Computed values

At the optB86b-vdW level, SrZnInGe<sub>2</sub> (strontium zinc indium germanide) [No. 44] shows a density of states within about 0.2 eV of the Fermi level of 0.303 states/eV per atom.

At the DFT-PBEsol level, the Sr-Ca-Bi compound SrCa<sub>3</sub>Bi<sub>6</sub> [No. 5] shows a longitudinal speed of sound in a polycrystal of 2.866 km/s, a transverse speed of sound in a polycrystal of 1.459 km/s and an elastic Debye temperature of 153.2 K.

According to AM05, NbPSi [No. 129] (+4.5% [001]/[110] shear strain) has a density of states within about 0.2 eV of the Fermi level of 0.177 states/eV per atom, an energy relative to the unstrained cell of 4.635 meV/atom and a shear stress of 3.073 GPa.

At the DFT (LDA) level, the W-Cr-Fe compound W<sub>2</sub>CrFe [No. 225] (remark: without LO-TO splitting) shows a highest zone-center phonon frequency of 266 cm-1.

At the HISS level, AlGa<sub>3</sub>N<sub>2</sub>P<sub>2</sub> [No. 35] shows a theoretical band gap of 0.8 eV.

According to DFT-PBEsol, the Ti-Cu compound Ti<sub>3</sub>Cu [No. 71] has a volume of 15 Å³/atom. Experimentally, Ti3Cu (P4/mmm) has a volume of 15.53 Å³/atom (diffraction).

According to DFT (r2SCAN), rutile GeO2 [P42/mnm] (-1.5% biaxial strain in the (110) plane) has a lowest optical phonon at the zone centre (negative if imaginary) of 151.0 cm⁻¹, a mean electronic relative permittivity of 3.904 and a long-wavelength refractive index (mean over directions) of 1.976. When unstrained GeO2 (P42/mnm) is measured, the electronic permittivity is 4.4 (along c). When unstrained GeO2 (tetragonal, rutile, P42/mnm) is measured, the refractive index is 2.05.

According to rev-vdW-DF2, BaCaBiBr (barium calcium bismuth bromide) [No. 166] has a mean electron effective mass of 0.19 m_e.

At the DFT (r2SCAN) level, rhombohedral barium bismuth oxide (+1.6% uniaxial strain parallel to [0001]) shows a theoretical smallest direct gap of 1.314 eV.

At the DFT-PBEsol level, AlGaNb<sub>2</sub>O<sub>8</sub> (aluminum gallium niobium oxide) [No. 8] shows a shear modulus (Hill average) of 70.14 GPa, a Young's modulus (Hill average) of 186.6 GPa, a Poisson's ratio (Hill average) of 0.330, a longitudinal speed of sound in a polycrystal of 7.678 km/s and a transverse speed of sound in a polycrystal of 3.866 km/s.

According to DFT-PBEsol, Cd<sub>2</sub>MgS<sub>2</sub>Se [No. 119] has a lowest optical phonon at the zone centre (negative if imaginary) of 44.82 cm⁻¹, a mean lattice thermal conductivity at 300 K of 6.475 W/(m K), a lattice thermal conductivity across the c axis at 300 K of 7.191 W/(m K) and a mean lattice thermal conductivity at 300 K with a single isotope of each element of 6.633 W/(m K).

According to DFT (r2SCAN), Al<sub>5</sub>NP<sub>4</sub> [No. 160] has a mean electron effective mass of 0.26 m_e.

According to rVV10, Au<sub>4</sub>H<sub>4</sub>S<sub>3</sub>Se [No. 8] (-2.4% equibiaxial strain in (100), other strain components zero) (remark: without LO-TO splitting) has a highest zone-center phonon frequency of 2392 cm-1.

According to DFT-PBEsol, Ca<sub>2</sub>IP [No. 164] has a theoretical band gap of 1.2 eV.

At the DFT (LDA) level, SrRh2P2 [P3221] shows a volume of 18 Å³/atom.

According to DFT-PBEsol, Ba<sub>2</sub>SSe<sub>2</sub>Te [No. 1] has a formation energy of -1.4 eV/atom.